First-principles data

Within r2SCAN+rVV10, triclinic FeSi₃P₅ (space group P1, no. 1) is found to have a formation energy of -0.2 eV/atom.
Within r2SCAN meta-GGA, tetragonal Li₂Ba₂B₁₅ (space group P4/mmm, no. 123) is found to have a shear modulus of 138 GPa and a Young's modulus of 316 GPa.
trigonal NaMnCuAsTe (space group P3m1, no. 156) was studied in r2SCAN meta-GGA, where its net magnetic moment equals 0.8 μB/atom.
monoclinic Mg₃VO₄ (space group P2/c, no. 13) was studied in r2SCAN meta-GGA, where its bulk modulus equals 172 GPa.
ThFe2 (space group P63/mmc) was studied in r2SCAN meta-GGA, where its volume equals 18 Å³/atom. Experiment gives ThFe2 (I4/mmm) a volume of 26.69 Å³/atom (diffraction).
Within r2SCAN+rVV10, monoclinic CaBiO(PO₄) (space group P2₁/c, no. 14) is found to have a shear modulus of 35 GPa and a Young's modulus of 92 GPa.
monoclinic Ba₂FeN₂ (space group C2/m, no. 12) was studied in r2SCAN meta-GGA, where its formation energy equals -0.6 eV/atom.
Within r2SCAN+rVV10, tetragonal Be₇C₂N₂ (space group P4̄m2, no. 115) is found to have a calculated band gap of 2.3 eV.